Calculated properties

[DFT (r2SCAN)] CaMg2WN4 (Pmn21), (120) surface: γ_surf = 1.18 J m⁻²
[hybrid DFT (HSE06)] K₂TaNbO₄ (P6̄m2): calculated band gap = 1.64 eV
[DD-r²SCANH] calcite-type ScBO3 (R-3c): calculated band gap = 7.77 eV
[DFT (r2SCAN)] cubic zirconium oxysulfide: V/N = 15.6 Å3/atom; vs experiment: volume 15.40 Å³/atom (diffraction)
[r²SCAN+D4] Li₂Ag₄Te₃ (P2₁/c): B0 = 44 GPa
[DFT (PBEsol)] LuCu (Pm-3m), wavelength: 555, thickness: 10: colour coordinate b* = 5, CIELAB chroma = 12, solar absorptance αs (flat surface) = 36 %, light transmittance τv of a layer of thickness 10 nm under daylight illumination = 48 %, width of the energy window where the principal components of Re ε differ in sign = 0.00 eV, 555 nm reflectivity contrast between light polarizations = 0 points
[DFT (PBEsol)] orthorhombic κ-gallium(III) oxide: ΔEf = -1.92 eV per atom; vs experiment: Ga2O3 (monoclinic, C2/m): formation enthalpy -1089.1 kJ/mol (298 K)
[r²SCAN+U] FeVO4 (Cmcm): frequency of the softest optical mode at the Brillouin-zone center = 155 cm-1